{"formula": "tetragonal Hf₆ZrTiN₂", "sg": "P4/mmm", "case": "P4/mmm-type order, 67% pairs of dissimilar atoms", "xc": "DFT-r2SCAN", "atomic volume [A^3/atom]": 18}
{"formula": "6H-Ba₄Ta₂O₉", "sg": "P6₃/m", "case": "+1.2% uniaxial deformation along [1-100]", "xc": "DFT-r2SCAN", "atomic volume [A^3/atom]": 18, "expt.": "unstrained Ba4Ta2O9 (P63/m): volume 17.83 Å³/atom (diffraction)"}
{"formula": "cubic Sc₂Ni₆B", "sg": "Fm-3m", "case": "+1.6% uniaxial deformation along [110]", "xc": "DFT-HSE06", "atomic volume [A^3/atom]": 12}
{"formula": "rhombohedral LuBiO₂", "sg": "R-3m", "xc": "DFT-r2SCAN", "atomic volume [A^3/atom]": 18}
{"formula": "monoclinic Ca₂NiN₂", "sg": "C2/m", "case": "+0.5% uniaxial deformation along [010]", "xc": "PET-OMAD-S (machine-learned potential)", "atomic volume [A^3/atom]": 15, "expt.": "unstrained Ca2NiN2 (I4/mmm): volume 15.56 Å³/atom (297 K, diffraction)"}
{"formula": "monoclinic Zn₄S₂SeTe", "sg": "Pm", "case": "-1.6% equibiaxial strain in (001)", "xc": "Stillinger-Weber (force field)", "atomic volume [A^3/atom]": 22}
{"formula": "rhombohedral Ga₅Al₂As₅Sb₂", "sg": "R3m", "case": "+4.5% uniaxial deformation along [0001]", "xc": "DFT-r2SCAN", "atomic volume [A^3/atom]": 25}
{"formula": "monoclinic C₅H₅FIN", "sg": "P2₁/m", "case": "1.5 GPa", "xc": "PET-OMAD-S+D3(BJ) (machine-learned potential)", "atomic volume [A^3/atom]": 11}